According to DFT (PBEsol), the (010) surface of Mo2GeSi3 [Amm2] (9.1 Å film) has a vacuum work function of 4.29 eV.
At the DFT-LDA level, a (100)-oriented surface of E-phase TiNiSi (film thickness 9.2 Å) shows a vacuum work function of 4.80 eV.
At the r2SCAN meta-GGA level, a (111)-oriented surface of alpha-Cr (film thickness 4.9 Å) shows a vacuum work function of 4.19 eV. Experimentally, Cr (Im-3m) has a work function of 4.5 eV (in vacuum).
According to PBE+rVV10L, a sheet of 3R-TaS2 [R3m] (1 layer) has a vacuum work function of 5.94 eV. Experimentally, TaS2 (P63/mmc) has a work function of 5.6 eV.
At the revTPSS level, a (101̄0)-oriented surface of hexagonal Na₃Sb [P6₃/mmc] (film thickness 9.2 Å) shows a vacuum work function of 3.11 eV.
At the r2SCAN meta-GGA level, a (010)-oriented surface of TaPO [P2₁/c] (film thickness 11.4 Å) shows a vacuum work function of 4.62 eV.
At the rev-vdW-DF2 level, a 2D form of CuSnO₂ [P4mm] (thickness of 2 layers) (remark: doubtful) shows a vacuum work function of 5.37 eV.
According to DFT (PBE), a (111) surface slab of PtNi₃ (ca. 8 Å thick, outermost platinum exchanged for manganese) has a vacuum work function of 4.92 eV.